DFT results

[r2SCAN] tetragonal Al2LaO6Y (No. 121), -1.5% biaxial strain in the (001) plane, other dimensions held (remark: doubtful): hole mass (harmonic mean over directions) = 1.113 m_e
[LDA] hexagonal ordered Hf0.5Ti0.5N (No. 187), -3% biaxial strain in the (11-20) plane (remark: doubtful): mean Fermi velocity = 4.486 10⁵ m/s
[PET-MAD-S 1.6 (machine-learned potential)] InGaAs2 (Cm), -1% biaxial strain in the (001) plane: volume = 25.2 Å³ per atom
[r2SCAN] B1 InN: density = 8.443 g/cm³, mean distance to the nearest neighbour = 2.331 Å, lattice constant a = 4.662 Å, mean distance from the In site to its 6 nearest neighbours = 2.331 Å [experiment: InN (P63mc): density = 6.81 g/cm³ (298 K)]
[PBE+U] monoclinic F10MnVZn2 (No. 14): energy of formation = -2.80 eV per atom
[r2SCAN] layered double perovskite BaCo2LaO6 (remark: doubtful): net moment = 0.47 μB per atom [experiment: saturation moment per atom = 0.4 μB (5 K, SQUID magnetometry)]
[PBEsol] Mg3SeTe2 (P-3m1) (remark: without LO-TO splitting): top optical phonon = 290 cm⁻¹
[GW (G0W0@PBEsol)] orthorhombic ordered Ge0.5Si0.5O2 (No. 65), +1% biaxial strain in the (100) plane, other dimensions held: calculated smallest direct gap = 4.697 eV
[PBE] tetragonal CaCd2 (No. 139): density of states within about 0.2 eV of the Fermi level = 0.426 states/eV per atom
[LDA] rhombohedral Ni4S5Sb3 (No. 146), on the lattice of Ni4As3S5: density of states within about 0.4 eV of the Fermi level = 0.499 states/eV per atom
[MACE-MPA-0 (machine-learned potential)] tetragonal AlCd2 (No. 139) (remark: without LO-TO splitting): top optical phonon = 203 cm⁻¹
[PBEsol] trigonal ordered Cd2PbSe0.5S2.5 (No. 156) (remark: doubtful): mean electron mass = 0.79 electron masses
[GW (G0W0@PBE)] cubic perovskite Cl3PbRb: calculated band gap = 3.38 eV
[r²SCAN+rVV10] trigonal Ge3Ni4Pt3Si (No. 156), -0.8% biaxial strain in the (0001) plane: calculated band gap = 0.00 eV
[PET-OMAD-S (machine-learned potential)] fluorite-type Ga2Pt, on the lattice of PtAl2: shear modulus (Hill average) = 27.72 GPa, Young's modulus (Hill average) = 77.83 GPa, elastic constant C11 = 160.4 GPa, elastic constant C12 = 122.4 GPa, elastic constant C44 = 35.70 GPa
[PBE+D3(BJ)] trigonal S5SeSn2Ti (No. 156): energy of formation = -0.78 eV per atom